First-principles data

Crystal  Space group  System  Method  Remark  Result  expt.
trigonal Cd2AsBr  P3m1  -  DFT (PBE)  -  formation energy -0.41 eV/atom  -
AuScO2  R-3m  -  PET-OMAD-S (machine-learned potential)  -  volume 13.5 Å³/atom  -
BiCl3  -  2D slab, same cell size and shape as YCl3  DFT (PBE)  -  electron affinity 4.30 eV  -
orthorhombic CrW2CN2  Amm2  +1% axial strain in the [100] direction  DFT (PBE)  -  calculated band gap 0.00 eV  -
Al2InGaO6  P-6m2  -  DFT (PBEsol)  doubtful: it includes the strain energy of another functional's geometry  formation energy -2.06 eV/atom  -
cubic ScTi3N4  Pm-3m  biaxial ε∥ = +1%, (001) plane  DFT (PBE)  -  density of states within about 0.2 eV of the Fermi level 0.396 states/eV per atom; energy relative to the unstrained cell 3.626 meV/atom; mean in-plane stress, positive in tension 5.732 GPa  -
PbHgSSe  P4/mmm  -  PET-OMat-S (machine-learned potential)  -  elastic constant C44 14.48 GPa; Poisson's ratio (Hill average) 0.319; longitudinal speed of sound in a polycrystal 3.015 km/s; transverse speed of sound in a polycrystal 1.554 km/s; elastic Debye temperature 174.8 K  -
fluorite-type SiO2  -  -  DFT-LDA  doubtful: it includes the strain energy of another functional's geometry  formation energy -2.04 eV/atom  SiO2 (alpha quartz, P3121): formation enthalpy -910.94 kJ/mol
Ti2SSe3  -  2D slab, +1.5% in-plane uniaxial strain perpendicular to the shortest lattice vector  LDA (VWN)  doubtful  density of states within about 0.2 eV of the Fermi level 0.239 states/eV per atom  -
orthorhombic Hg3Sb  Pmmm  -  DFT (PBEsol)  -  density 11.90 g/cm³; mean distance to the nearest neighbour 2.949 Å; lattice constant a 3.256 Å; lattice constant b 5.257 Å; lattice constant c 5.897 Å; mean distance from the Hg site to its 12 nearest neighbours 3.489 Å  -
cubic Rb2S  -  biaxial ε∥ = -1%, (001) plane  MACE-MPA-0 (machine-learned potential)  -  lowest optical phonon at the zone centre (negative if imaginary) 75.61 cm⁻¹  -
monoclinic TiVO4  P2_1/m  -  DFT (PBE)  -  formation energy -2.71 eV/atom  -
rhombohedral PtCu4  R-3m  (0001) biaxial strain, ε∥ = +1.5%, ε⊥ = 0  MEAM (force field)  -  energy relative to the unstrained cell 6.889 meV/atom; mean in-plane stress, positive in tension 5.506 GPa  -
HfSSe  -  2D slab, +0.8% equibiaxial in-plane strain  MACE-MPA-0 (machine-learned potential)  -  energy relative to the unstrained cell 1.277 meV/atom; mean in-plane stress, positive in tension 0.625 N/m  -
KYHf2Se6  Amm2  -  PET-OMat-S (machine-learned potential)  -  formation energy -1.26 eV/atom  -
orthorhombic CrFePtPd  Pmm2  shear strain of +2.25% between the [001] and [010] directions  vdW-DF-cx  -  calculated band gap 0.00 eV  -
monoclinic Hf3ZrN4  C2/m  -  SCAN  -  density of states within about 0.2 eV of the Fermi level 0.302 states/eV per atom  -
InGa2N3  Cmc21  -  GFN1-xTB (tight binding)  -  volume 14.2 Å³/atom  -
orthorhombic HfVO4  Pmn2_1  -  DFT (PBE)  -  magnetic moment 0.17 μB/atom  -
cubic Hg3Zn  Pm-3m  -  TPSS  -  volume 21.5 Å³/atom  -
trigonal Ti2Nb3VN6  P3m1  -  SevenNet-l3i5 (machine-learned potential)  -  elastic constant C44 110.1 GPa  -
Li2NbSbO6  R3  R3 order with 54% unlike pairs  DFT-LDA  -  lattice constant a 5.171 Å; lattice constant c 14.44 Å; density 4.833 g/cm³; mean distance to the nearest neighbour 1.891 Å  -
GaTe  -  sheet, +1% uniaxial strain in its plane, at right angles to a shortest lattice vector  DFT (PBEsol)  -  calculated smallest direct gap 1.901 eV  -
tetragonal Pb3S2Te  I4/mmm  -1% axial strain in the [001] direction  DFT-LDA  -  volume 27.3 Å³/atom  -
Mo2SeS3  -  2D slab, +1.2% uniaxial strain along the shortest lattice vector  DFT-LDA  doubtful  hole mass (harmonic mean over directions) 0.587 m_e  -
CuAu-ordered Ga2AsSb  P-4m2  -  MACE-MPA-0 (machine-learned potential)  -  volume 26.7 Å³/atom  -
orthorhombic Pb2TiZrO6  Amm2  -  DFT (PBEsol)  -  density 8.015 g/cm³; mean distance to the nearest neighbour 2.039 Å; lattice constant a 4.019 Å; lattice constant b 8.005 Å; lattice constant c 8.365 Å; mean distance from the Zr site to its 6 nearest neighbours 2.093 Å  -
cubic RuCu  Pm-3m  -  DFT-LDA  -  volume 12.1 Å³/atom  -
zinc-blende InP  F-43m  -  PBE0  -  calculated smallest direct gap 1.813 eV  band gap 1.41 eV
rhombohedral CuAlC2O6  R-3  biaxial ε∥ = -1.5%, (0001) plane  DFT (PBEsol)  without LO-TO splitting  highest zone-center phonon 1428 cm-1  -
monoclinic Sc3AlO6  Cm  +1.6% axial strain in the [010] direction  DFT (PBE)  -  longest distance from O to its first shell of neighbours 2.375 Å; mean transverse strain -0.314 %  -
zinc-blende SiC  -  -2.4% axial strain in the [001] direction  EDIP (force field)  -  volume 10.3 Å³/atom  unstrained SiC (F-43m): volume 10.35 Å³/atom (diffraction)